| formula | symmetry | case | method | remark | result | measured |
|---|---|---|---|---|---|---|
| BaNiZnAs2 | I-4m2, tetragonal | - | PBEsol | - | E_f -0.61 eV per atom | - |
| Pt3Au2 | P-3m1, trigonal | +2% biaxial strain in the (11-20) plane | PET-OMAD-S (machine-learned potential) | - | V/N 16.1 Å3/atom | - |
| InCrO2 | R-3m, rhombohedral | +1.5% biaxial strain in the (11-20) plane | PBEsol | - | net spin moment 0.71 μB per atom | - |
| CaCo3B | Pm-3m, cubic | - | r²SCAN | - | spin polarisation near the Fermi level -10.97 %; maximum site-projected spin moment 1.565 μB | - |
| Ba2SrTeO6 | R-3, rhombohedral | - | PBEsol | - | V/N 15.7 Å3/atom | - |
| Cr2Pt4NiPd | I4/mmm, tetragonal | - | HSE06 | - | E_f -0.36 eV per atom | - |
| MnFeIr6Al4 | C2/m, monoclinic | - | r²SCAN | - | net spin moment 0.75 μB per atom | - |
| ordered Sr0.5Ca0.5ZnCl4 | I-4, tetragonal | +1.8% shear strain between [001] and [110] | HSE06 | - | computed band-gap energy 5.94 eV | - |
| antiperovskite Sr3SnO | Pm-3m | -1.6% uniaxial strain along [001] | PBEsol+D3 | - | energy relative to the unstrained structure 2.138 meV/atom; σ_uniaxial (tensile > 0) -1.704 GPa | - |
| La2SSe2 | Immm, orthorhombic | - | PET-MAD-S 1.6+D3(BJ) (machine-learned potential) | - | softest optical mode frequency at q = 0 (negative if unstable) 74.91 cm^-1; lattice thermal conductivity (κxx + κyy + κzz)/3 at room temperature 4.879 W/(m K); directionally averaged lattice thermal conductivity at room temperature without isotope scattering 4.941 W/(m K) | - |
| Sn2Cd3STe4 | R3m, rhombohedral | - | PBEsol | without LO-TO splitting | top zone-centre optical mode 240 cm^-1 | - |
| ScHfS | P4/nmm, tetragonal | - | SevenNet-0 (machine-learned potential) | - | B0 96 GPa | - |
| Hf2ZrVN4 | P3m1, trigonal | - | mBEEF | - | E_f -1.52 eV per atom | - |
| ordered In0.25Ga0.25Al0.5P | P-42m, tetragonal | - | PET-OMAD-S (machine-learned potential) | without LO-TO splitting | top zone-centre optical mode 416 cm^-1 | - |
| CsKNaSb | P-3m1, trigonal | -4.5% uniaxial strain along [11-20], other dimensions held | PBEsol | without LO-TO splitting | top zone-centre optical mode 170 cm^-1 | - |
| BaHfP2 | C2/m, monoclinic | - | LDA | - | electronic density of states near the Fermi level (within about 0.4 eV) 0.227 states/eV per atom | - |
| ZnP2 | Pna21, orthorhombic | - | PET-OMat-S+D3(BJ) (machine-learned potential) | - | B0 75 GPa | ZnP2 (P41212): bulk modulus = 63.6 GPa (single crystal, ultrasonic velocities) |
| TiNbO4 | I-4m2, tetragonal | - | HSE06 | - | computed band-gap energy 0.00 eV | - |
| Tl2BaSn2Te4 | C2/m, monoclinic | - | PBEsol | - | B0 28 GPa | - |
| PdNiCuGa | I-4m2, tetragonal | - | LDA | - | electronic density of states near the Fermi level (within about 0.2 eV) 0.280 states/eV per atom; average Fermi velocity 8.367 10⁵ m/s | - |
| ordered Sn0.3Si0.7 | I-4m2, tetragonal | -1% biaxial strain in the (001) plane | r²SCAN | without LO-TO splitting | top zone-centre optical mode 474 cm^-1 | - |
| LaAlSe2 | P21/m, monoclinic | - | HSE06 | - | computed band-gap energy 1.24 eV | - |
| Cs2Se | Fdd2 | - | HSE06 | - | computed Eg^dir 2.926 eV | - |
| hexagonal Y2O3 | P-3m1, trigonal | +2.4% biaxial strain in the (0001) plane | PBEsol | - | computed band-gap energy 3.96 eV | unstrained Y2O3 (Ia-3): band gap = 5.6 eV (approximate) |
| ordered TaW0.5Mo0.5 | Fm-3m, cubic | - | LDA | - | electronic density of states near the Fermi level (within about 0.2 eV) 0.595 states/eV per atom; average Fermi velocity 7.863 10⁵ m/s | - |
| ordered Mg0.75Cd0.25O | Pmmm, orthorhombic | +1.5% uniaxial strain along [100], other dimensions held | PBEsol | - | computed band-gap energy 1.73 eV | - |
| Ti2TaMo3 | P3m1, trigonal | - | PBEsol | without LO-TO splitting | top zone-centre optical mode 294 cm^-1 | - |
| Nb2WTaC4 | Cm | - | HISS+SOC | - | computed band-gap energy 0.00 eV | - |
| TaGeSi | F222, orthorhombic | - | r²SCAN | - | electron-phonon resistivity at 300 K 33.3 uOhm cm | TaGeSi (P6222): resistivity = 60 μΩ cm (298 K) |
| ordered Sc0.5In0.5N | P-4m2, tetragonal | - | LDA | - | V/N 14.3 Å3/atom | - |
| NiCuAl | Amm2, orthorhombic | - | PBEsol | - | electronic density of states near the Fermi level (within about 0.2 eV) 0.365 states/eV per atom; G_VRH 59.59 GPa; VRH Young's modulus 155.7 GPa; ν (Hill average) 0.306; longitudinal acoustic velocity (polycrystalline average) 5.949 km/s; transverse acoustic velocity vT in polycrystalline form 3.145 km/s | - |
| Hf3ZrZn2In2 | I4mm | - | r2SCAN+rVV10 | - | electronic density of states near the Fermi level (within about 0.4 eV) 0.734 states/eV per atom; energy relative to the composition-weighted average of Zr2ZnIn and Hf2ZnIn in their P4/mmm forms -1.509 meV/atom | - |